Computed values

C10H4CuN5O2 [P-1] / r2SCAN+rVV10 / average QTAIM charge of Cu 0.94 e / average QTAIM charge of C 0.73 e / average QTAIM charge of O -1.21 e / average QTAIM charge of N -1.35 e / average QTAIM charge of H 0.22 e
ScTa₅C₆ [#12] / DFT-r2SCAN / C46 37.5 GPa
Tl2Ba2CuO6 [I4/mmm] / r2SCAN+U / mean atomic volume 16.1 Å³ per atom; vs experimental value: Tl2Ba2CuO6 (Cmce): volume = 15.87 Å³/atom (diffraction)
NiGeSbO6 [P-31c] / r2SCAN+U / 5s-projected electron count per Sb site in the occupied bands 0.7 / centroid of the occupied Sb 5s PDOS (E_VBM = 0) -8.21 eV / 5p-projected electron count per Sb site in the occupied bands 1.0 / centroid of the occupied Sb 5p PDOS (E_VBM = 0) -4.75 eV / 2p-projected electron count per O site in the occupied bands 5.0 / centroid of the occupied O 2p PDOS (E_VBM = 0) -2.89 eV
MgNbGe [P4/nmm] / DFT-r2SCAN / average QTAIM charge of Mg 1.58 e / average QTAIM charge of Nb 0.34 e / average QTAIM charge of Ge -1.92 e
SrGa2Te2Se2 [Cccm] / r2SCAN+rVV10 shifted to the HSE06 gap / index of refraction along a at a wavelength of 589 nm 3.08 / refractive index nb at 589 nm 2.57 / index of refraction along c at a wavelength of 589 nm 3.02
Sr₂Mg₃In [#166] / DFT-r2SCAN / unscreened Drude plasma energy 4.40 eV / lowest unscreened intraband plasma energy over electric-field directions 4.08 eV / lowest plasmon energy 10.05 eV / plasmonic quality factor −ε1/ε2 at 633 nm 1.0 / percentage of solar radiation absorbed by an opaque slab 29 % / light transmittance τv of a 10 nm layer 44 %
MnZn₂ [#191] / DFT-r2SCAN / lightness (L*) 78 / CIE 1976 a* coordinate 3 / CIE b* 2 / chroma C* 4
Li₂NiMn₂O₆ [#64] / r2SCAN+U / Li-site Vzz 0.132 ×10²¹ V/m² / electric field gradient asymmetry η at the lithium nucleus 0.29 / size of the Li NMR quadrupolar coupling CQ 0.128 MHz / highest nuclear quadrupole resonance frequency of lithium 0.065 MHz / Ni-site Vzz -3.49 ×10²¹ V/m² / electric field gradient asymmetry η at the nickel nucleus 0.18
CaCuIn₄ [#63] / DFT-r2SCAN / bulk modulus B 55 GPa
Ba₂MgGa₂ [#71] / DFT-r2SCAN / average QTAIM charge of Ba 1.12 e / average QTAIM charge of Mg 1.26 e / average QTAIM charge of Ga -1.75 e
C₁₄H₁₂CdO₈S [#13] / r2SCAN+rVV10 shifted to the HSE06 gap / long-wavelength refractive index 1.78 / electronic contribution to the dielectric constant 3.15 / n(589 nm) 1.82 / optical birefringence (λ → ∞) 0.134 / birefringence Δn at 589 nm 0.145 / constringence 21
SrLaPd₅Ge₂ [#123] / DFT-r2SCAN / interband imaginary permittivity ε″ at 3 eV 11 / interband imaginary permittivity ε″ at 5 eV 7.3
hafnium pyrophosphate (HfP₂O₇) [#58] / DFT-HSE06 / computed band gap 6.79 eV
Ca₂PdPtGe₄ [#38] / DFT-r2SCAN / 4d-projected electron count per Pd site in the occupied bands 9.3 / palladium 4d band centre (filled states only, Fermi level at zero) -3.75 eV / 5d-projected electron count per Pt site in the occupied bands 9.0 / platinum 5d band centre (filled states only, Fermi level at zero) -3.91 eV / 4s-projected electron count per Ge site in the occupied bands 1.6 / germanium 4s band centre (filled states only, Fermi level at zero) -8.52 eV
BaAg₆Sn₆ [#71] / DFT-r2SCAN / mean Bader basin volume V_Bader of Ba 26.1 Å³ / mean Bader basin volume V_Bader of Ag 20.2 Å³ / mean Bader basin volume V_Bader of Sn 25.4 Å³